Calculated properties

compound	space group	system	functional	remark	result	experimental value
orthorhombic Ni<sub>2</sub>GeSi	Pmc2<sub>1</sub>	uniaxial [001] strain of +3%	MACE-MPA-0 (machine-learned potential)	-	energy relative to the unstrained cell 4.098 meV/atom; uniaxial stress, positive in tension 3.299 GPa	-
rutile tin dioxide	-	-	PBE	without LO-TO splitting	top optical phonon 707 cm⁻¹	highest zone-centre phonon = 773 cm⁻¹ (rutile (cassiterite), Raman)
orthorhombic In<sub>2</sub>PAs	Ima2	-	GFN1-xTB (tight binding)	-	volume 27.2 Å³ per atom	-
rhombohedral AlGa<sub>3</sub>O<sub>6</sub>	R3	under biaxial strain of +1.5% in the (0001) plane	GFN1-xTB (tight binding)	-	volume 10.5 Å³ per atom	-